According to PET-OMat-S (machine-learned potential), Sn₂Os₅Si (#139) has a V/N of 16.0 A^3/atom.
At the PET-OMAD-S (machine-learned potential) level, Pd₇Ge (#225) shows a V/N of 14.5 A^3/atom.
At the DFT (r2SCAN) level, Mg₄RbSb₃ (#123) (under uniaxial strain of -1% in the [001] direction) shows a V/N of 31.1 A^3/atom.
At the DFT-PBEsol level, Heusler TiRu2Al (Fm-3m) shows a V/N of 13.7 A^3/atom.
At the DFT (LDA) level, TlInH₆ (#225) shows a V/N of 14.2 A^3/atom.
At the PET-OMat-S (machine-learned potential) level, W₂Ta₃CN₄ (#156) shows a V/N of 10.8 A^3/atom.
At the DFT-PBEsol level, ordered BaYO₂I₀.₅Br₀.₅ (#99) shows a V/N of 22.6 A^3/atom.
At the BEEF-vdW level, NiPt₅GeSi₂ (#119) shows a V/N of 16.0 A^3/atom.
At the DFT-PBEsol level, ZnZrO3 (Pnma) shows a V/N of 11.3 A^3/atom.
According to DFT-PBEsol, PdNi2 (P-3m1) has a V/N of 12.0 A^3/atom.
At the DFT (r2SCAN) level, CdNaF₃ (#161) shows a V/N of 14.2 A^3/atom.
At the DFT (r2SCAN) level, AgRu₅MoW (#38) (+0.8% (001) biaxial strain) shows a V/N of 14.5 A^3/atom.
According to DFT-PBEsol, Sn₂Pb₃SSe₄ (#160) has a V/N of 27.0 A^3/atom.
At the hybrid DFT (HSE06) level, SrTaBr7 (P21/m) shows a V/N of 42.4 A^3/atom.
According to DFT-PBEsol, SrPd2AsP3 (Imm2) (+1.6% biaxial strain in the (010) plane) has a V/N of 20.2 A^3/atom.
At the DFT (r2SCAN) level, P2O2Te (I4/mmm) shows a V/N of 14.3 A^3/atom.
At the DFT (r2SCAN) level, PdMnFe₂ (#225) (at 15 GPa) (remark: doubtful) shows a V/N of 12.3 A^3/atom.
According to WC, rock-salt InN has a V/N of 12.8 A^3/atom. Experiment gives InN (P63mc) a volume of 15.39 Å³/atom (diffraction).
At the r²SCAN+D3(BJ) level, TaW2S6 (Cm) shows a V/N of 18.3 A^3/atom.
According to PET-OMat-S (machine-learned potential), B3 MgSe has a V/N of 27.0 A^3/atom.
At the DFT-PBEsol level, ordered TiIn₀.₈Ga₀.₂ (#123) shows a V/N of 17.7 A^3/atom.
According to DFT (r2SCAN), In3GaAl2N6 (Pm) (Pm order with 38% unlike pairs) has a V/N of 13.0 A^3/atom.
According to HSE06+D3(BJ), C₁₂Cl₈N₄O₂ (#12) has a V/N of 16.1 A^3/atom.
According to r²SCAN+rVV10, Co₃PdSiGe₃ (#8) (-2.4% (100) biaxial strain) has a V/N of 13.1 A^3/atom.